Simulation summary

With HSE06, we obtain for tetragonal WRh2Al [#123] a theoretical bandgap of 0.00 eV.

With N12, we obtain for monoclinic Hg2Cd2S2TeSe [#8] (Cm configuration) (remark: doubtful: it includes the strain energy of another functional's geometry) an E − E(R3m ordering) of -11.45 meV/atom.

As measured, PdF2 (P42/mnm) has a volume of 13.87 Å³/atom (diffraction). Calculations on high-pressure cubic palladium(II) fluoride with PET-OMAD-S (machine-learned potential) yield a cell volume per atom of 12.2 Å^3/atom.

Calculations on trigonal Y2Pt3PdGa2 [#156] with N12 yield a cell volume per atom of 18.3 Å^3/atom.